First-principles data

MgZnBr4 (P2/m) was studied in PET-MAD-S 1.6+D3(BJ) (machine-learned potential), where its lowest zone-center optical phonon frequency (negative if imaginary) equals 70.57 cm^-1.
Within GGA-PBE, AlN (Fm-3m, No. 225) is found to have a calculated band gap of 4.33 eV. In experiments on AlN (phase not stated), the band gap is 6.2 eV (298 K, second group's measurement, ±0.1 eV, optical absorption).
The (100) surface of ZrRuNiSi2 (I-4m2) (3.8 Å film) was studied in GGA-PBE (remark: doubtful), where its DOS within ~0.2 eV of E_F equals 0.437 states/eV per atom.
The (111) face of delta-TiH2 (7.7 Å film) was studied in optB88-vdW, where its DOS within ~0.2 eV of E_F equals 0.764 states/eV per atom.
Within GGA-PBE, neutral O(i) in pyrite-type PdAs2 (24-atom cell) is found to have a DOS within ~0.4 eV of E_F of 0.249 states/eV per atom.
Within HSE, a 2D slab of 2H-WSSe (3 layers) is found to have a calculated E_g (direct) of 0.940 eV. Measurements on WSSe (alloy, P63/mmc) find an optical gap of 1.77 eV (1 layer, micro-photoluminescence peak).
Within GGA-PBE, a (11-20) film of CoAg (about 8 Å thick) is found to have a DOS within ~0.2 eV of E_F of 1.029 states/eV per atom, a degree of spin polarisation around E_F of -66.06 % and a largest on-site spin moment of 1.784 μ_B.
AlIn3P2AsSb (Cm) was studied in GGA-PBEsol, where its energy relative to the composition-weighted average of In4P2AsSb and Al4P2AsSb in their Pm forms equals 8.229 meV atom⁻¹.
RbLaS2 (R-3m, No. 166) was studied in GGA-PBEsol, where its V/N equals 29.7 Å^3/atom. When it is measured, the volume is 30.54 Å³/atom (293 K, diffraction).
The (010) surface of Bi3SbS2Te4 (Cm) (8.4 Å film) was studied in PBE+D4, where its calculated E_g (direct) equals 0.546 eV.
Hf(Ti) in h-TiAl2 (1 in 12) was studied in GGA-PBEsol, where its DOS within ~0.4 eV of E_F equals 0.477 states/eV per atom.
Ti2N2O (Cc, No. 9) was studied in MACE-MPA-0 (machine-learned potential), where its arithmetic mean of the Voigt and Reuss shear moduli equals 90.81 GPa, its E_VRH equals 236.7 GPa, its VRH Poisson's ratio equals 0.303, its aggregate compressional wave velocity V_P equals 8.595 km s⁻¹, its isotropic aggregate V_S equals 4.566 km s⁻¹ and its Debye temperature (elastic) equals 690.3 K.
Within GGA-PBE, a (10-10) slab of CrSb (about 10 Å thick, with Ge for the outermost Sb) is found to have a magnetization M of 1.37 μ_B/atom.
A neutral C vacancy (next to 1 Ge, 1 Si and 2 Sn) in SnGeSi2C4 (Pm) (32-atom cell, from the pure elements) was studied in PET-MAD-S 1.6 (machine-learned potential), where its energy of formation equals 0.64 eV.
Within GGA-PBEsol, In4NAs2Sb (Pmm2, No. 25) is found to have a DOS within ~0.4 eV of E_F of 0.179 states/eV per atom.
Within PBE+D3(BJ), Bi(W) (next to 3 S and 3 Te) in WMoS3Te (P3m1, No. 156) (1 in 6) is found to have a substitution energy of 4.56 eV.
S(Se) (site 5 of 5) in CdZn4Se5 (Cm, No. 8) (1 in 15) was studied in mBJ, where its calculated largest E_g near the Fermi energy equals 2.479 eV and its calculated HOMO-LUMO gap equals 2.479 eV. In experiments on Cd0.2Zn0.8Se (alloy, zincblende, F-43m), the band gap is 2.37 eV (film, 300 K, spectroscopic ellipsometry).
The (010) face of FeB4 (Pnnm, No. 58) (7.9 Å film) was studied in GGA-PBE (remark: doubtful), where its vacuum work function equals 5.76 eV.
Neutral V(Ti) in TiWAl6 (Cmmm, No. 65) (32-atom cell, from the pure elements) was studied in GGA-PBEsol, where its energy of formation equals 2.28 eV.
Within GGA-PBEsol, In4SnGeSi2O14 (Cm, No. 8) is found to have a formation energy per atom of -1.98 eV per atom.
Within r2SCAN+rVV10, Bi(Ta) in TaMoS2Se2 (P-6m2, No. 187) (1 in 4) is found to have a DOS within ~0.4 eV of E_F of 0.206 states/eV per atom.
BaIn4Si3 (P4/mmm) was studied in GGA-PBE, where its a-axis length equals 4.700 Å and its c equals 9.537 Å.
face-centered cubic Co was studied in revTPSS, where its magnetization M equals 1.72 μ_B/atom. In the lab, it shows a saturation moment per atom of 1.8 μB (fcc).
Within r²SCAN, Sn2SSe3 (P21/m) (remark: doubtful: it includes the strain energy of another functional's geometry) is found to have a formation energy per atom of -0.44 eV per atom.